DFT results

Crystal	Space group	Case	lab value	Functional	Remark	Highest phonon wavenumber at q = 0 (without LO–TO splitting) [cm^-1]
CrCuSr2O4	P4/mmm, no. 123	-	-	PET-OMat-S (machine-learned potential)	not the ground state; without LO-TO splitting	553
Hg5S4Se	Imm2, no. 44	-	-	SevenNet-0+D3(BJ) (machine-learned potential)	without LO-TO splitting	269
Al3P2As	Imm2, no. 44	ε = +2% along [001], all other strain components zero	-	GGA-PBEsol	without LO-TO splitting	420
TaSiCSn	P3m1, no. 156	-	-	MACE-MPA-0 (machine-learned potential)	without LO-TO splitting	734
zinc silicon nitride	R3m, no. 160	biaxially strained by -1.6% in the (0001) plane	-	PET-OMAD-S (machine-learned potential)	without LO-TO splitting	1010
Y2O3	R-3c	-	Y2O3 (Ia-3): highest zone-centre phonon 592 cm⁻¹ (powder, Raman)	GGA-PBE	without LO-TO splitting	565
gamma-Si3N4	Fd-3m	-	Si3N4 (P63/m): highest zone-centre phonon 1047 cm⁻¹ (Raman)	GGA-PBEsol	without LO-TO splitting	956
zinc-blende GaP	F-43m	+2% biaxial strain in the (110) plane, other dimensions held	unstrained GaP (zinc blende, F-43m): highest zone-centre phonon 367 cm⁻¹ (Raman spectroscopy)	GFN1-xTB (tight binding)	without LO-TO splitting	286
GaInN2	P3m1, no. 156	biaxially strained by -1.5% in the (0001) plane	-	PET-OMAD-S (machine-learned potential)	without LO-TO splitting	655
Ti2CaBaO6	P4/mmm, no. 123	under biaxial strain of +1.5% in the (001) plane, other dimensions fixed	-	PET-MAD-S 1.6+D3(BJ) (machine-learned potential)	without LO-TO splitting	764
Ni6FeMn	Cmmm, no. 65	-	-	MACE-MPA-0 (machine-learned potential)	without LO-TO splitting	268
GeSi4C4Sn	Imm2, no. 44	-	-	MACE-MPA-0 (machine-learned potential)	without LO-TO splitting	732